Calculations on Cu7Al (space group Fm-3m, #225) with r²SCAN yield a density of 8.32 g/cm³, an energy above competing phases of 9 meV/atom, a cohesive energy of 3.95 eV/atom and a states at Fermi level of 0.25 per eV per atom. Calculations on the (20-21) surface plane of Sc3AlN2 (space group P63/mmc, #194) with r²SCAN yield a surface energy of 1.5 J/m2. With r²SCAN, we obtain for Mo3B4 (space group Immm, #71) a density of 8.18 g/cm³, an energy above competing phases of 61 meV/atom, a cohesive energy of 6.38 eV/atom and a states at Fermi level of 0.42 per eV per atom. Calculations on InAsO3 (space group Pnma, #62) with HSEsol yield a computed least direct gap of 3.52 eV, a density of 6.52 g/cm³ and an energy above competing phases of 48 meV/atom. With r2SCAN+rVV10, we obtain for Mg2HgSe3 (space group Imm2) an energy of formation of -1.0 eV/atom. Calculations on BaCu2SnS4 (space group P3121) with r²SCAN yield an electronic permittivity of 7.83. Experimentally, BaCu2SnS4 (trigonal P31) has an electronic permittivity of 4.8 (film, spectroscopic ellipsometry). Calculations on stannite CuZn2InS4 (space group I-42m, #121) with a model fitted to full electron-phonon transport (PBEsol, on bands fitted to HSE06's) yield a peak power factor with electrons of 6.3 μW/(cm K²). With r2SCAN+rVV10, we obtain for rock-salt calcium polonide a volume of 34 Å³/atom. With r²SCAN, we obtain for CaPtCd (space group Pnma, #62) a net moment of 0.0 μB/atom. With r²SCAN, we obtain for HfW7 (space group P4/mmm) a net moment of 0.0 μB/atom. Calculations on Ca2Pd3O8 (space group C2/m, #12) (temperature: 300, mass of: Pd, mass: 72.6) with Boltzmann equation in r2SCAN+rVV10, with Pd's mass set to 72.6 yield a share of the lattice thermal conductivity that is tunnelling between modes at 300 K by the Boltzmann equation in r2SCAN, with one element's mass changed of 1.34 %, a share of the heat-carrying phonons' scattering that is by four-phonon collisions at 300 K by the Boltzmann equation in r2SCAN, with one element's mass changed of 3.4 %, a free path beyond which half of the heat is carried at 300 K by the Boltzmann equation in r2SCAN, with one element's mass changed of 67.5 nm, a lattice thermal conductivity along a at 300 K by the Boltzmann equation in r2SCAN, with one element's mass changed of 12.86 W/(m K), a lattice thermal conductivity along b at 300 K by the Boltzmann equation in r2SCAN, with one element's mass changed of 21.17 W/(m K) and a lattice thermal conductivity along c at 300 K by the Boltzmann equation in r2SCAN, with one element's mass changed of 20.95 W/(m K). With r²SCAN, we obtain for BaBi2O6 (space group P-31m) an electronic permittivity of 3.97, a lowest optical vibration at Γ of 86 cm⁻¹ and a highest vibration at Γ, with the longitudinal shift of 574 cm⁻¹.